1. NaMgF3 in Pnma: rVV10 volume 11.4 Å³/atom; vs measured: volume 11.27 Å³/atom (275 K, diffraction)
2. L21 Pd₂HfIn: revPBE+D3 net magnetic moment 0.00 μB/atom
3. Cd₄P₂I₃ in Pbca: PBE0 formation energy -0.45 eV/atom
4. Ruddlesden–Popper Sr3Ti2O7 in I4/mmm: rVV10 formation energy -3.33 eV/atom
5. K₃NaSn₃Se₈ in P4/nbm: vdW-DF-cx volume 30.0 Å³/atom
6. tungsten oxytetrachloride (WOCl₄) in I4: PBEsol volume 25.2 Å³/atom; vs measured: volume 23.94 Å³/atom (diffraction)
7. Rh₂FeSn in I4/mmm: revPBE net magnetic moment 0.99 μB/atom; vs measured: saturation moment per atom 0.76 μB (tetragonally distorted Heusler, from low-field study)
8. Rb₂Zn₃(SeO₃)₄ in P2₁/c, on the r2SCAN structure: PBE0 calculated least direct gap 6.43 eV